Q: What does LDA give for a two-dimensional (2D) nanosheet of SnGeSb4Se8 (remark: doubtful)?
A: The E_vac − E_CBM is 5.47 eV.

Task: estimate the LDA result for the (010) surface of magnesium zinc oxide (Mg5ZnO6) (Cmmm) (6.3 Å film).
Answer: E_vac − E_CBM 2.44 eV

Q: What does HSE06@PBE give for a silicon dopant on a boron site in a sheet of boron nitride (BN) (1 in 16) (remark: doubtful)?
A: The E_vac − E_CBM is 2.37 eV.

Task: estimate the PBEsol result for the (110) surface of elemental silicon (Si) (C2/m) (13.9 Å film, hydrogen-capped).
Answer: E_vac − E_CBM 3.68 eV

Measurements on the (110) surface of InP (F-43m) find an electron affinity of 4.4 eV ((110) face, derived from the photoelectric threshold).
Q: What does PBE give for the (110) surface of zincblende indium(III) phosphide (F-43m) (4.2 Å film)?
A: The E_vac − E_CBM is 3.58 eV.

Task: estimate the PBE result for a two-dimensional (2D) nanosheet of ScSbTe3 (remark: doubtful).
Answer: E_vac − E_CBM 3.54 eV

Q: What does HSE06 give for the (001) surface of γ-tin(II) fluoride (10.2 Å film)?
A: The E_vac − E_CBM is 2.22 eV.

Q: What does PBE+D3(BJ) give for a two-dimensional (2D) nanosheet of indium gallium selenide (InGaSe2) (R3m) (3 layers) (remark: doubtful)?
A: The E_vac − E_CBM is 4.39 eV.

Task: estimate the LDA result for a neutral oxygen vacancy (site 4 of 4) in a sheet of W4S3O5 (36-atom cell) (remark: doubtful).
Answer: E_vac − E_CBM 4.54 eV

In the lab, MgO (Fm-3m) shows an electron affinity of 1 eV.
Task: estimate the LDA result for the (11-20) surface of wurtzite magnesia (P63mc) (5.0 Å film).
Answer: E_vac − E_CBM 2.99 eV

Q: What does optB86b-vdW give for a sheet of In2TeSe (R3m) (3 layers) (remark: doubtful)?
A: The E_vac − E_CBM is 4.48 eV.

Q: What does HSE06@PBE give for a two-dimensional (2D) nanosheet of 3R-molybdenum(IV) selenide (1 layer)?
A: The E_vac − E_CBM is 3.34 eV.